formula; symmetry; theory; result; observed
Ru2FeSi; Fm-3m; r2SCAN, with independent particles; "film's extinction coefficient k at 193 nm 1.69; film's refractive index n at 193 nm 1.82"; -
alpha-GaAsO4; P3_121; HSE06 hybrid DFT; "theoretical least direct gap 5.54 eV; theoretical band gap with spin-orbit coupling 5.44 eV; density 4.03 g/cm³; energy above competing phases -87 meV/atom"; density = 4.2 g/cm³ (hexagonal)
KTa3O8; P2_1/c; r2SCAN meta-GGA; "lattice thermal conductivity along a at 300 K by the Boltzmann equation in r2SCAN 1.65 W/(m K); lattice thermal conductivity along b at 300 K by the Boltzmann equation in r2SCAN 3.16 W/(m K); lattice thermal conductivity along c at 300 K by the Boltzmann equation in r2SCAN 1.63 W/(m K); free path beyond which half of the heat is carried at 300 K by the Boltzmann equation in r2SCAN 15.7 nm; mean lattice thermal conductivity with one isotope of each element at 300 K by the Boltzmann equation in r2SCAN 2.12 W/(m K); share of the heat-carrying phonons' scattering that is by four-phonon collisions at 300 K by the Boltzmann equation in r2SCAN 8.2 %"; -
(301)-oriented NaMg4Sn2 surface; P4_2/mnm; r2SCAN meta-GGA; work function 3.74 eV; -
(10-1)-oriented AuSe4S2Br2 surface; P-1; r2SCAN+rVV10; work function 5.23 eV; -
CuAlBr4; P-42c; HSE06 hybrid DFT; theoretical least direct gap 4.09 eV; optical gap = 4.39 eV (powder, diffuse reflectance onset)
(213)-oriented MnFeGa2 surface; I4/mmm; r2SCAN+rVV10; work function 4.42 eV; -
Co5Os3; Cmmm; r2SCAN meta-GGA; "largest atomic moment 1.97 μB; magnetisation 0.98 T; size of the spin polarisation at Fermi level 27 %; lead of parallel spins over the best other order 25 meV per magnetic atom"; -